Al₃N₂P [#44], -1.6% biaxial strain parallel to (001); PET-OMat-S (machine-learned potential); atomic volume 13.2 A^3/atom
indium antimonide (InSb) [#11]; BEEF-vdW; atomic volume 29.8 A^3/atom [experiment: InSb (F-43m): volume 34.12 Å³/atom (diffraction)]
KYO2 [P63/mmc]; SevenNet-l3i5 (machine-learned potential); atomic volume 16.5 A^3/atom
MnTiBaAs₂O [#47]; DFT-PBEsol; atomic volume 18.6 A^3/atom
yttrium ruthenium silver carbide (Y₂RuAgC) [#123]; DFT-PBEsol; atomic volume 18.7 A^3/atom
yttrium palladium germanide (YPd₂Ge₂) [#139], uniaxial strain ε = +1% along [100]; DFT-PBEsol; atomic volume 17.9 A^3/atom
intermetallic Ti₂CuAg₃ [#187], +0.75% biaxial strain parallel to (112̄0); vdW-DF-cx; atomic volume 15.8 A^3/atom
chalcopyrite ZnSnN2 [I-42d]; M06-SX; atomic volume 13.3 A^3/atom
ordered Ga₀.₂₅Al₀.₇₅N [#12]; MACE-MPA-0 (machine-learned potential); atomic volume 8.7 A^3/atom
B3 MgSe, -1.2% biaxial strain parallel to (001); WC; atomic volume 26.5 A^3/atom
strontium carbide (SrC₆) [#166]; vdW-DF3-opt1; atomic volume 11.3 A^3/atom
intermetallic TiW₂ [#227]; DFT-PBEsol; atomic volume 16.9 A^3/atom
Ga₃PAs₂ [#119], +2.4% biaxial strain parallel to (001); DFT-PBEsol; atomic volume 22.3 A^3/atom
zinc-blende GaN [F-43m]; TPSS; atomic volume 11.6 A^3/atom [experiment: GaN (P63mc): volume 11.52 Å³/atom (diffraction)]
Y2O2IBr [C2/m]; r2SCAN+rVV10; atomic volume 22.3 A^3/atom
GdKPo₂ [#194]; SCAN+rVV10; atomic volume 37.7 A^3/atom